compound; space group; case; experiment; method; remark; result
Li6NiPb2; P-62m; -; -; DFT-PBEsol; -; volume 18 Å³ per atom
rhombohedral Sc2YInO6; R3; -; -; HSE03; -; computed smallest direct gap 5.040 eV
rhombohedral SnP3; R-3m; -; volume = 20.65 Å³/atom (diffraction); DFT-PBEsol; -; volume 20 Å³ per atom
trigonal Cd5MgS3Se3; P3m1; -; -; PBE+rVV10L; -; hole mass (harmonic mean over directions) 0.314 m_e
monoclinic Sc3YB2N6; Cm; (100)-plane biaxial strain: -3%; -; DFT-PBEsol; doubtful; hole mass (harmonic mean over directions) 1.461 m_e
Co2AsSb; Cm; -; -; DFT (LDA); -; density of states within about 0.4 eV of the Fermi level 0.642 states/eV per atom
B2 PtTi; -; -; -; DFT-PBEsol; -; "density of states within about 0.2 eV of the Fermi level 1.385 states/eV per atom; mean Fermi velocity 4.000 10⁵ m/s"
hexagonal HgBr; P63mc; -; -; rev-vdW-DF2; doubtful; "density of states within about 0.2 eV of the Fermi level 0.478 states/eV per atom; mean Fermi velocity 3.372 10⁵ m/s"
LiTaO3; R-3c; -1.5% uniaxial strain along [1-100]; -; SevenNet-l3i5 (machine-learned potential); -; "energy relative to the unstrained cell 1.685 meV/atom; uniaxial stress, positive in tension -3.271 GPa"
monoclinic Al2GeSiO7; Cm; -; -; DFT-PBEsol; -; volume 11 Å³ per atom
trigonal MoWS3Te; P3m1; -; -; DFT (LDA); -; computed smallest direct gap 0.873 eV
CsCl-type LiCl; -; -; LiCl (Fm-3m): volume = 17.00 Å³/atom (diffraction); SevenNet-l3i5 (machine-learned potential); -; volume 18 Å³ per atom